When distrontium cuprate (Sr<sub>2</sub>CuO<sub>3</sub>) [Immm] (+0.75% [010] uniaxial strain) is calculated with DFT (PBE), the cell volume per atom is 14.9 Å³ per atom. When unstrained Sr2CuO3 (Immm) is measured, the volume is 14.54 Å³/atom (diffraction).

We ran EAM (force field) on WMo [Ama2] (+1.2% biaxial strain in the (010) plane) and found that its cell volume per atom is 16.8 Å³ per atom.

When AlCo<sub>2</sub>La<sub>2</sub> [P4/mbm] is calculated with DFT (PBE), the cell volume per atom is 20.9 Å³ per atom.

We ran r2SCAN meta-GGA on CNTiV [R3m] (-1.2% [0001] uniaxial strain) and found that its cell volume per atom is 9.2 Å³ per atom.

We ran MACE-MPA-0 (machine-learned potential) on Al<sub>3</sub>As<sub>2</sub>Sb [Imm2] (+2% [010] uniaxial strain) and found that its cell volume per atom is 25.4 Å³ per atom.

When GeMoSi<sub>3</sub>V [Amm2] (under 1.5 GPa pressure) is calculated with r2SCAN meta-GGA, the cell volume per atom is 13.3 Å³ per atom.

When Co<sub>3</sub>NiSi<sub>8</sub> [Pm-3m] (under 4 GPa pressure) is calculated with DFT (PBEsol), the cell volume per atom is 12.4 Å³ per atom.

When ordered Si<sub>0.25</sub>Ge<sub>0.75</sub>C [P-43m] (+2% [001] uniaxial strain) is calculated with GFN1-xTB (tight binding), the cell volume per atom is 12.2 Å³ per atom.

When BiLa<sub>2</sub>O<sub>6</sub>Ti [P4/mmm] is calculated with SevenNet-l3i5 (machine-learned potential), the cell volume per atom is 15.2 Å³ per atom.

We ran DFT-LDA on alpha-quartz silica ((0001) in-plane biaxial strain of +0.5%) and found that its cell volume per atom is 12.4 Å³ per atom. In experiments on unstrained SiO2 (P3221), the volume is 12.56 Å³/atom (298 K, diffraction).

We ran r2SCAN meta-GGA on GeMg<sub>2</sub>O<sub>6</sub>Sn [R3] and found that its cell volume per atom is 10.5 Å³ per atom.

When Fe2Mn [P-3m1] is calculated with PET-OMat-S (machine-learned potential) (remark: not the ground state), the cell volume per atom is 11.0 Å³ per atom.

We ran DFT (PBE) on BaO<sub>6</sub>Ru<sub>2</sub>Sr [Fm-3m] (under 8 GPa pressure) and found that its cell volume per atom is 12.3 Å³ per atom.

When cubic strontium titanate [Pm-3m] ((001) in-plane biaxial strain of -1.6%) is calculated with DFT-LDA, the cell volume per atom is 11.3 Å³ per atom. Experimentally, unstrained SrTiO3 (Pm-3m) has a volume of 11.91 Å³/atom (diffraction).

When MoN<sub>2</sub>V [P4/mmm] (under 3 GPa pressure) is calculated with DFT (PBE), the cell volume per atom is 9.6 Å³ per atom.

We ran PET-OMat-S (machine-learned potential) on NiPdSi [P-62m] ((11-20) in-plane biaxial strain of +2%) and found that its cell volume per atom is 13.0 Å³ per atom.

When CoNi<sub>4</sub>Si<sub>10</sub> [I4/m] (under 10 GPa pressure) is calculated with DFT-LDA, the cell volume per atom is 12.0 Å³ per atom.

When sodium tungstate (Na<sub>2</sub>WO<sub>4</sub>) [Fd-3m] is calculated with PET-OMAD-S (machine-learned potential), the cell volume per atom is 13.6 Å³ per atom. Measurements on it find a volume of 13.59 Å³/atom (298 K, diffraction).

When F<sub>3</sub>LiZn [Cmcm] (under 4 GPa pressure) is calculated with PBEsol+D3(BJ), the cell volume per atom is 9.5 Å³ per atom.

We ran LAK on HfN<sub>5</sub>V<sub>4</sub> [I4/m] and found that its cell volume per atom is 9.7 Å³ per atom.

We ran DFT (PBEsol) on ordered Mg<sub>0.5</sub>Zn<sub>0.5</sub>O [R3m] (under 4 GPa pressure) and found that its cell volume per atom is 11.5 Å³ per atom.

We ran DFT (PBEsol) on hexagonal Na3Sb [P63/mmc] (+1.2% biaxial strain in the (11-20) plane) and found that its cell volume per atom is 29.2 Å³ per atom. Experiment gives unstrained Na3Sb (P63/mmc) a volume of 29.48 Å³/atom (diffraction).

When Fe2PtNi [Pmmm] is calculated with DFT (PBEsol), the cell volume per atom is 12.2 Å³ per atom.

When simple cubic antimony is calculated with BLYP, the cell volume per atom is 33.0 Å³ per atom. Experiment gives it a volume of 31.55 Å³/atom (diffraction).

When AlGa<sub>4</sub>InP<sub>6</sub> [Cm] ((100) in-plane biaxial strain of +1%) is calculated with DFT (PBEsol), the cell volume per atom is 21.3 Å³ per atom.

We ran DFT (PBEsol) on AlMgO<sub>4</sub>Sc [R3m] and found that its cell volume per atom is 10.8 Å³ per atom.

We ran PET-OMat-S (machine-learned potential) on CrLi<sub>2</sub>O<sub>4</sub>V [C2/m] (+1.5% [001] uniaxial strain) and found that its cell volume per atom is 9.4 Å³ per atom.

When Al4PN3 [Cm] is calculated with DFT (PBEsol), the cell volume per atom is 12.6 Å³ per atom.

We ran PET-OMat-S (machine-learned potential) on BaFe2Se3 [Cmcm] and found that its cell volume per atom is 24.0 Å³ per atom. When BaFe2Se3 (Pnma) is measured, the volume is 25.21 Å³/atom (300 K, diffraction).

We ran rev-vdW-DF2 on CaHfLi2Sn4 [P4/mmm] and found that its cell volume per atom is 23.5 Å³ per atom.

When Ba<sub>2</sub>CaS<sub>6</sub>W [I4/m] ((001) in-plane biaxial strain of -1%) is calculated with DFT (PBEsol), the cell volume per atom is 23.9 Å³ per atom.

We ran DFT (PBE) on ordered NiGe<sub>0.25</sub>Si<sub>0.75</sub> [R3] ((0001) in-plane biaxial strain of -3%) and found that its cell volume per atom is 11.7 Å³ per atom.